{"compound": "galena (lead monosulfide)", "space_group": "Fm-3m, no. 225", "system": "neutral S-on-Pb antisite, 32-atom host supercell", "method": "PBEsol", "largest spin moment on one atom [μB]": 0.390}
{"compound": "thortveitite-type manganese(II) pyrovanadate", "method": "r²SCAN", "remark": "not the ground state", "largest spin moment on one atom [μB]": 3.974, "expt.": "Mn2V2O7 (alpha, triclinic, P-1): ordered moment = 5.19 μB (single crystal, for Mn, 4 K, single-crystal neutron diffraction refinement)"}
{"compound": "Cs2NiO2 (110)", "space_group": "I4/mmm, no. 139", "system": "thickness t = 9.2 Å", "method": "PBE+U", "largest spin moment on one atom [μB]": 1.437}
{"compound": "TiCrO4 (100)", "space_group": "Pmn21, no. 31", "system": "thickness t = 4.4 Å", "method": "PBEsol", "largest spin moment on one atom [μB]": 2.046}
{"compound": "Mn2CoAu", "space_group": "P4/mmm", "system": "(110) surface, 8.4 Å film", "method": "PBEsol", "remark": "not the ground state; doubtful: differences from other cells or methods may come from unequal k-meshes, smearings or other settings", "largest spin moment on one atom [μB]": 3.533}
{"compound": "InGaSe2", "space_group": "R3m, no. 160", "system": "In-site Co, 1/7 substitution", "method": "PBE+D3(BJ)", "largest spin moment on one atom [μB]": 1.690}
{"compound": "marcasite-type ruthenium diarsenide", "system": "Ru-site Mn, 1/8 substitution", "method": "AM05+U", "largest spin moment on one atom [μB]": 3.548}
{"compound": "FeAlF5", "space_group": "Immm", "system": "(100) surface, 3.6 Å film", "method": "PBEsol", "largest spin moment on one atom [μB]": 3.498}
{"compound": "strontium nickel molybdate (Sr2NiMoO6)", "space_group": "I4/m, no. 87", "method": "r²SCAN", "largest spin moment on one atom [μB]": 1.671, "expt.": "ordered moment = 1.92 μB (for Ni, 2 K, neutron powder diffraction)"}
{"compound": "LiMnF3", "space_group": "P6322, no. 182", "method": "PBE+U", "remark": "not the ground state", "largest spin moment on one atom [μB]": 4.729}
{"compound": "spinel nickel orthogermanate", "method": "HSE06", "remark": "doubtful", "largest spin moment on one atom [μB]": 1.704, "expt.": "ordered moment = 2.2 μB (spinel, for Ni, neutron diffraction)"}
{"compound": "GeSi5N8", "space_group": "Pm, no. 6", "system": "neutral native N interstitial, 28-atom host supercell", "method": "PBE", "remark": "doubtful", "largest spin moment on one atom [μB]": 0.550}